DFT results

crystal  space group  case  functional  remark  maximum zone-center phonon frequency (no LO-TO splitting) [cm⁻¹]  measured
monoclinic Ni2AlCo2  C2/m  -  SevenNet-0 (machine-learned potential)  without LO-TO splitting  319  -
hexagonal NiTiGe  P-6m2  in the TiIrGe lattice  SevenNet-0 (machine-learned potential)  without LO-TO splitting  150  -
Li2HgCl4  I-42m  at 0.5 GPa  DFT (PBEsol)  without LO-TO splitting  364  -
rhombohedral SrGeF6  R-3  -  PET-MAD-S 1.6 (machine-learned potential)  without LO-TO splitting  628  -
monoclinic RuNi3Nb8  C2/m  (001) in-plane biaxial strain of -1%  DFT (PBEsol)  without LO-TO splitting  262  -
tetragonal GaCuNi2  P4/mmm  +6.75% shear, axes [110] and [001]  PET-OMat-S (machine-learned potential)  without LO-TO splitting  287  -
YTiAl  P4/nmm  -  hybrid DFT (HSE06)  without LO-TO splitting  291  -
tetragonal Be2CdS3  I-4m2  -  DFT (PBEsol)  without LO-TO splitting  605  -
Pt3Cu5  R-3m  -  PET-OMAD-S (machine-learned potential)  without LO-TO splitting  253  -
rhombohedral MgZn6S6Se  R3m  -  DFT (PBEsol)  without LO-TO splitting  378  -
TiMo6  R-3m  -  DFT (PBEsol)  without LO-TO splitting  284  -
cubic GaAgPdHf  F-43m  -  PET-OMat-S (machine-learned potential)  without LO-TO splitting  139  -
Ti4PtCu  P4/mmm  -  PET-OMat-S (machine-learned potential)  without LO-TO splitting  313  -
hexagonal AgYAs  P63/mmc  -  hybrid DFT (HSE06)  without LO-TO splitting  203  -
monoclinic Ga2SeTe2  Cc  -  DFT (r2SCAN)  without LO-TO splitting  271  -
rhombohedral RbCl  R3m  -  DFT (PBEsol)  without LO-TO splitting  151  RbCl (Fm-3m): highest zone-centre phonon 118 cm⁻¹ (film, far-infrared transmission)
Rb2PoCl6  Fm-3m  -  DFT (r2SCAN)  without LO-TO splitting  295  -
Ba3Lu2S6  I4/mmm  -  DFT (PBEsol)  without LO-TO splitting  360  -
tetragonal Mn2B  I4/mcm  -  hybrid DFT (HSE06)  without LO-TO splitting  634  -
tetragonal NbZrCN  P4/mmm  -  PET-OMAD-S (machine-learned potential)  without LO-TO splitting  573  -
tetragonal KN3  I4/mcm  -1% uniaxial strain parallel to [100]  DFT (PBEsol)  without LO-TO splitting  2101  unstrained KN3 (I4/mcm): highest zone-centre phonon 2002 cm⁻¹ (infrared)
monoclinic LiAuRb2Se2  C2/m  -  DFT (PBEsol)  without LO-TO splitting  533  -
tetragonal GaW2P  P4mm  -  PET-OMAD-S (machine-learned potential)  without LO-TO splitting  282  -
rhombohedral Sn2LaLiO6  R3  -  DFT (r2SCAN)  without LO-TO splitting  747  -